{"compound": "TaTiSe4", "space_group": "Cmmm", "method": "RPBE", "remark": "doubtful: it includes the strain energy of another functional's geometry", "E_f [eV/atom]": -0.69}
{"compound": "lanthanum tantalate", "space_group": "P-4m2", "system": "constrained to the LuTaO4 lattice", "method": "PBEsol", "hole effective mass (harmonic mean over directions) [m_0]": 1.081}
{"compound": "InYAl2N4", "space_group": "P-42m", "system": "+1.5% biaxial strain in the (110) plane, other dimensions held", "method": "PBE", "m_e* [m_0]": 0.21}
{"compound": "Nb2Ta4N3", "space_group": "Cm", "system": "+1% equibiaxial strain in (001)", "method": "r2SCAN", "average volume per atom [Å³ per atom]": 13.5}
{"compound": "Nb3HfO8", "space_group": "Pmmm", "method": "r2SCAN", "average volume per atom [Å³ per atom]": 12.0}
{"compound": "copper antimony disulfide", "space_group": "R3m", "measured": "CuSbS2 (Pnma): formation enthalpy -119 kJ/mol (298 K, EMF)", "method": "MACE-MPA-0 (machine-learned potential)", "E_f [eV/atom]": -0.03}
{"compound": "antiperovskite ZnFe3N", "method": "revPBE", "DOS near E_F (about ±0.2 eV) [states/eV per atom]": 0.904, "spin polarization around the Fermi energy [%]": -44.09, "maximum atom-resolved spin moment [μB]": 2.051}
{"compound": "tin carbide", "space_group": "P63mc", "system": "under an applied pressure of 12 GPa", "method": "PBEsol", "calculated smallest direct gap [eV]": 1.281}
{"compound": "CaIrSi3", "space_group": "I4mm", "method": "MACE-MPA-0 (machine-learned potential)", "E_f [eV/atom]": -0.64}
{"compound": "AuCdSn2", "space_group": "P-3m1", "system": "+3% biaxial strain in the (10-10) plane", "method": "PBE+D3", "DOS near E_F (about ±0.2 eV) [states/eV per atom]": 0.370}
{"compound": "PbZrO3", "space_group": "Amm2", "system": "+1.2% biaxial strain in the (001) plane", "method": "HSEsol", "calculated smallest direct gap [eV]": 3.858}
{"compound": "P2Te3", "space_group": "Pnma", "system": "-2% biaxial strain in the (100) plane", "method": "PBE+D3(BJ)", "remark": "doubtful: the gap is so narrow that the bands may be crossed or inverted", "calculated smallest direct gap [eV]": 0.278}
{"compound": "Zr4Co4Sb3As", "space_group": "P-43m", "method": "PBE", "D_calc [g cm⁻³]": 7.853, "average nearest-neighbor distance ⟨d_NN⟩ [Å]": 2.602, "a [Å]": 6.038, "average As-site bond length (4 nearest neighbors) [Å]": 2.577}
{"compound": "HfSiC2", "space_group": "R3m", "system": "+1% strain applied along the [1-100] axis", "method": "PBE", "energy relative to the unstrained structure [meV per atom]": 0.971, "uniaxial tensile stress (negative in compression) [GPa]": 2.375}
{"compound": "MgI2", "space_group": "R-3m", "method": "PBE+D3(BJ)", "G_VRH [GPa]": 10.43, "VRH Young's modulus [GPa]": 26.11, "c11 [GPa]": 49.25, "c12 [GPa]": 13.50, "c13 [GPa]": 6.13}
{"compound": "Al2W", "space_group": "Fm-3m", "system": "constrained to the TaAl2 lattice", "method": "revTPSS", "remark": "doubtful", "DOS near E_F (about ±0.2 eV) [states/eV per atom]": 1.202}
{"compound": "bcc iron", "measured": "saturation moment per atom 2.2 μB (bulk)", "method": "PBE", "magnetization M [μB/atom]": 2.19}
{"compound": "MoTiN2", "space_group": "P-3m1", "method": "MACE-MPA-0 (machine-learned potential)", "remark": "without LO-TO splitting", "highest phonon wavenumber at q = 0 (without LO–TO splitting) [1/cm]": 563}
{"compound": "Sn2Si2Ge3C", "space_group": "Cm", "method": "PBE", "DOS near E_F (about ±0.2 eV) [states/eV per atom]": 0.184}
{"compound": "Ti2N2O", "space_group": "Cmc21", "system": "-1% equibiaxial strain in (100)", "method": "rSCAN", "energy relative to the unstrained structure [meV per atom]": 1.120, "⟨σ_∥⟩ (tension positive) [GPa]": -0.938}
{"compound": "rock-salt SrS", "space_group": "Fm-3m", "measured": "band gap 4.32 eV (an indirect gap, at an unstated temperature)", "method": "LDA", "calculated band gap E_g [eV]": 2.29}
{"compound": "NbVO4", "space_group": "Cmmm", "method": "PBE", "average volume per atom [Å³ per atom]": 11.2}
{"compound": "corundum-type In2O3", "space_group": "R-3c", "measured": "band gap 3.0 eV (corundum type, approximate)", "method": "HSE06@PBE", "calculated band gap E_g [eV]": 2.70}
{"compound": "hcp cadmium", "system": "under an applied pressure of 4 GPa", "measured": "Cd (P63/mmc) at ambient pressure: volume 21.59 Å³/atom (diffraction)", "method": "PET-OMat-S (machine-learned potential)", "average volume per atom [Å³ per atom]": 20.9}
{"compound": "GeBi2Te4", "system": "sheet, uniaxially strained in-plane by -1%, normal to a shortest lattice vector", "method": "PBEsol", "remark": "doubtful", "ionization potential [eV]": 4.66}
{"compound": "SnHf2S3Se3", "system": "sheet, +1.5% in-plane biaxial strain", "method": "r2SCAN", "ionization potential [eV]": 6.40}
{"compound": "VCu3Rb4F12", "space_group": "I4/mmm", "method": "r2SCAN", "maximum atom-resolved spin moment [μB]": 1.860}
{"compound": "AuInSb2", "space_group": "P3m1", "method": "PBE", "average volume per atom [Å³ per atom]": 33.4}
{"compound": "AlBP2", "space_group": "P3m1", "system": "-1% biaxial strain in the (0001) plane", "method": "HSE06@PBE", "calculated smallest direct gap [eV]": 1.860}
{"compound": "Li3NaH8N4", "space_group": "I-4", "method": "PET-OMAD-S (machine-learned potential)", "average volume per atom [Å³ per atom]": 8.9}
{"compound": "Zn3MgSe4", "space_group": "Pm-3m", "method": "SevenNet-l3i5 (machine-learned potential)", "longitudinal wave velocity of the polycrystalline aggregate [km/s]": 4.441, "polycrystalline shear wave velocity [km/s]": 2.377, "Debye temperature from elastic constants [K]": 292.1}
{"compound": "InTi2C MAX phase", "system": "+2.25% strain applied along the [11-20] axis", "measured": "unstrained InTi2C (P63/mmc): band gap 0 eV (a metal, no gap)", "method": "PBE", "calculated band gap E_g [eV]": 0.00}